InB4P4Sb in Imm2 by HSE06 (remark: doubtful: it includes the strain energy of another functional's geometry) => formation energy -0.02 eV per atom
ordered Nb₃In₀.₅Ga₀.₅ in Pm3̄, uniaxial [111] strain of +1.2% by PBEsol => uniaxial stress, positive in tension 0.908 GPa
TlBa₂O₃F in P4/nmm by PBEsol => formation energy -2.23 eV per atom
NiCoSi₄ in Pmmn, +1.5% isotropic strain within the (100) plane by LAK => density of states within about 0.4 eV of the Fermi level 0.183 states/eV per atom
Cr3NbHf2N6 in P3m1, at 5 GPa by HSEsol => largest spin moment on one atom 2.668 μB
SbP₅ in Cm, biaxially strained by -4.5% in the (001) plane, cell otherwise fixed by HSE06+D3(BJ) => calculated band gap 0.00 eV
TiZrMg₂O₆ in R3, -2.4% isotropic strain within the (112̄0) plane by r²SCAN => energy relative to the unstrained cell 13.09 meV/atom, mean in-plane stress, positive in tension -8.058 GPa
ordered TiSe₁.₅Te₀.₅ in P6̄m2, uniaxial [0001] strain of +2.4% by rev-vdW-DF2 => calculated band gap 0.00 eV
Pb₃MgSe₂Te₂ in R3m by PET-OMat-S (machine-learned potential) => shear modulus (Hill average) 19.43 GPa, Young's modulus (Hill average) 50.18 GPa, elastic constant C11 63.67 GPa, elastic constant C12 28.68 GPa, elastic constant C13 29.62 GPa, elastic constant C33 58.24 GPa
Co4Ni3Ga in I4/mmm, -1% biaxial strain in the (001) plane by PBEsol+DMFT => largest lasting moment of a d shell in the paramagnet 0.849 μB, largest instantaneous moment of a d shell 1.605 μB, mass enhancement of the quasiparticles 2.262
CuCoIrTa in F4̄3m by PBEsol => calculated band gap 0.00 eV
TaHfSe₄ in C2/m by rev-vdW-DF2 => formation energy -1.05 eV per atom
elemental sulfur in P3₂21, P = 0.5 GPa by rev-vdW-DF2 => volume 22.6 Å³ per atom; vs experiment: S (Fddd) at ambient pressure: volume = 25.76 Å³/atom (298 K, diffraction)
dihafnium silicide in I4/mcm by RPA@r²SCAN => formation energy -0.71 eV per atom; vs experiment: formation enthalpy = -190 kJ/mol (298 K)
Ag3InGa2Se6 in I-4 by PBEsol+D3(BJ) (remark: doubtful: it includes the strain energy of another functional's geometry) => formation energy -0.26 eV per atom
Al₆CuNiRu₂ in Amm2 by PBEsol => volume 13.3 Å³ per atom